{"compound": "L10 MgIn", "system": "+2% (110) biaxial strain", "method": "DFT-PBE", "volume [Å³/atom]": 24.2, "measured": "unstrained MgIn (P4/mmm): volume = 23.03 Å³/atom (diffraction)"}
{"compound": "ordered Zr₀.₅Ti₀.₅Se₂", "space_group": "I4̄m2", "system": "+4.5% (001) biaxial strain", "method": "DFT (LDA)", "volume [Å³/atom]": 24.0, "measured": "unstrained Zr0.5Ti0.5Se2 (P2/m): volume = 23.13 Å³/atom (diffraction)"}
{"compound": "C4 Mo1 Si3", "space_group": "P3m1", "method": "DFT-PBE", "volume [Å³/atom]": 11.1}
{"compound": "C15 HfW2", "space_group": "Fd-3m", "method": "DFT (LDA)", "volume [Å³/atom]": 17.5, "measured": "volume = 18.16 Å³/atom (diffraction)"}